orthorhombic VCuRb₂S₄ (Fddd, no. 70), r2SCAN+rVV10 optimized structure | G₀W₀@r2SCAN | computed Eg (direct) 2.77 eV
phenakite (beryllium silicate) | r2SCAN | stiffness matrix element C33 403 GPa | stiffness matrix element C44 91.6 GPa | stiffness matrix element C66 96.8 GPa; vs measured: C33 = 391 GPa, C44 = 91.4 GPa (phenacite, single crystal, 298 K)
orthorhombic Al₂NiY (Cmcm, no. 63) | revPBE | enthalpy of formation -0.65 eV per atom
CdCl2-type NiCl2 (R-3m) | PBEsol | electronic contribution to the dielectric constant 5.19
AlTi₂C MAX phase (P6₃/mmc, no. 194) | PBE+D3 | net magnetization 0.00 μB per atom
orthorhombic WTe₂ (tungsten ditelluride) (Pmn2₁, no. 31) | optB88-vdW | unit-cell parameter a 3.539 angstrom | lattice parameter b 6.318 angstrom | c-axis lattice parameter 14.393 angstrom; vs measured: a = 3.496, b = 6.282, c = 14.073 Å (orthorhombic Td, earlier experimental lattice parameter, on the paper's own axes)
half-Heusler SnPtTi (F-43m, no. 216) | r2SCAN+rVV10 | unit-cell parameter a 6.169 angstrom; vs measured: a = 6.16 Å (diffraction)
orthorhombic CsSnI₃ (cesium tin iodide) (Pnma, no. 62) | r2SCAN0 (remark: it relaxed far from the starting structure) | unit-cell parameter a 8.839 angstrom | lattice parameter b 12.389 angstrom | c-axis lattice parameter 8.559 angstrom; vs measured: a = 10.35, b = 4.763, c = 17.684 Å (300 K, diffraction, on the paper's own axes)